PBE+D3(BJ) gives Sn3S2Se4 (space group C2/m) (+1.5% biaxial strain in the (100) plane) an atomic volume of 24.9 A^3/atom. DFT (r2SCAN) predicts that Ti6BC3 (space group Amm2) has an atomic volume of 10.9 A^3/atom. rVV10 gives In2NP (space group P-3m1) an atomic volume of 17.8 A^3/atom. MACE-MPA-0 (machine-learned potential) gives ScInGa2O6 (space group R3) (+2.4% biaxial strain in the (0001) plane) an atomic volume of 11.5 A^3/atom. DFT-PBEsol gives Fe4STe3 (space group Pmm2) (+1% biaxial strain in the (100) plane) (remark: doubtful) an atomic volume of 20.4 A^3/atom. DFT-PBEsol predicts that collapsed tetragonal CaFe2As2 (space group I4/mmm) has an atomic volume of 15.8 A^3/atom. PBE+SOC predicts that Pb7C (space group Amm2) has an atomic volume of 34.7 A^3/atom. DFT-PBEsol predicts that MnTaO2S2 (space group Pm) (at 8 GPa) has an atomic volume of 13.3 A^3/atom. MACE-MPA-0 (machine-learned potential) gives LiFeS2O8 (space group C2/m) (at 2 GPa) an atomic volume of 11.3 A^3/atom. DFT-PBEsol predicts that Li2CdSiSe4 (space group I-4) has an atomic volume of 24.0 A^3/atom. PET-MAD-S 1.6 (machine-learned potential) predicts that MnP-type nickel monosilicide (space group Pnma) (-1.6% biaxial strain in the (010) plane) has an atomic volume of 11.8 A^3/atom. Experimentally, unstrained NiSi (Pnma) has a volume of 12.10 Å³/atom (diffraction). DFT-PBEsol gives Ta2NbN3 (space group P-6) an atomic volume of 11.2 A^3/atom. DFT (r2SCAN) gives WMoO6 (space group P4/nmm) (at 5 GPa) an atomic volume of 13.6 A^3/atom. DFT-PBEsol gives In2Ga2P3As (space group Cm) an atomic volume of 23.3 A^3/atom. AM05 gives Sn2GeSeTe2 (space group P-3m1) an atomic volume of 27.8 A^3/atom. DFT-PBE gives Ga4Te3S (space group Cmmm) an atomic volume of 27.3 A^3/atom. DFT-PBEsol gives Pb3Ge7 (space group R3m) an atomic volume of 28.0 A^3/atom. DFT-PBE gives Hf3Ti5Si8 (space group Pm) (+1% biaxial strain in the (001) plane) an atomic volume of 16.0 A^3/atom. GFN1-xTB (tight binding) predicts that In4PAs3 (space group Pmm2) has an atomic volume of 27.7 A^3/atom. DFT-PBE gives RuFe (space group R-3m) (remark: not the ground state) an atomic volume of 12.8 A^3/atom. MACE-MPA-0 (machine-learned potential) predicts that platinum ditelluride (space group P-3m1) (-0.5% biaxial strain in the (10-10) plane) has an atomic volume of 25.9 A^3/atom. Measurements on unstrained PtTe2 (P-3m1) find a volume of 24.43 Å³/atom (diffraction). DFT-PBEsol gives Pt2Ni2GeSi3 (space group Pm) (-2.4% biaxial strain in the (010) plane) an atomic volume of 13.5 A^3/atom. GFN1-xTB (tight binding) predicts that PbSi7C4Ge4 (space group P3m1) has an atomic volume of 17.4 A^3/atom. DFT-PBE gives copper scandium oxide (space group P4/mmm) an atomic volume of 10.7 A^3/atom. Experiment gives CuScO2 (P63/mmc) a volume of 12.79 Å³/atom (250 K, diffraction). PET-MAD-S 1.6+D3(BJ) (machine-learned potential) predicts that B3 beryllium selenide (-1.2% uniaxial strain along [111]) has an atomic volume of 16.8 A^3/atom. PET-OMat-S (machine-learned potential) gives In3Ga3Al2Sb8 (space group P3m1) an atomic volume of 32.5 A^3/atom. PET-OMat-S+D3(BJ) (machine-learned potential) predicts that Ba2AgSi3 (space group Fddd) has an atomic volume of 25.9 A^3/atom. As measured, it has a volume of 26.30 Å³/atom (diffraction). DFT (r2SCAN) predicts that Hf2WMo3N6 (space group P3m1) (at 4 GPa) has an atomic volume of 10.5 A^3/atom. DFT-PBEsol predicts that Ti3MoN2 (space group Imm2) (-3% biaxial strain in the (100) plane) has an atomic volume of 11.8 A^3/atom. PET-MAD-S 1.6 (machine-learned potential) predicts that ideal β-cristobalite germanium dioxide has an atomic volume of 20.6 A^3/atom. Measurements on GeO2 (P42/mnm) find a volume of 9.21 Å³/atom (diffraction). DFT-PBE gives indium (space group C2/m) an atomic volume of 28.3 A^3/atom. Experiment gives In (I4/mmm) a volume of 26.02 Å³/atom (diffraction). PBE+D3 predicts that wurtzite zinc sulfide (+2.4% biaxial strain in the (0001) plane) has an atomic volume of 20.1 A^3/atom. In experiments on unstrained ZnS (P63mc), the volume is 19.81 Å³/atom (diffraction).